DFT results

crystal  symmetry  theory  remark  E_form [eV/atom]  expt.
Mg4Pt2Ag5Pd  Cm, #8  hybrid DFT (HSE06)  doubtful: it includes the strain energy of another functional's geometry  -0.4  -
FeGe3  P-1, #2  hybrid DFT (HSE06)  doubtful: it includes the strain energy of another functional's geometry  0.4  -
YAG (Y3Al5O12)  Ia-3d  SevenNet-0 (machine-learned potential)  -  -3.3  formation enthalpy -7177 kJ/mol, or -3.719 eV/atom (298 K, calorimetry)
V6W5Mo  Immm, #71  r²SCAN+SOC  doubtful: it includes the strain energy of another functional's geometry  -0.1  -
Pb2TiRuO6  Pm, #6  DFT (PBEsol)  doubtful: it includes the strain energy of another functional's geometry  -1.6  -
Ba2Ca7  P-31m, #162  optB88-vdW  doubtful: it includes the strain energy of another functional's geometry  0.0  -
Zn3HgGe2Te8  C2, #5  optB88-vdW  doubtful: it includes the strain energy of another functional's geometry  -0.2  -
Al5Sb3Se3  Pmm2  hybrid DFT (HSE06)  doubtful: it includes the strain energy of another functional's geometry  -0.6  -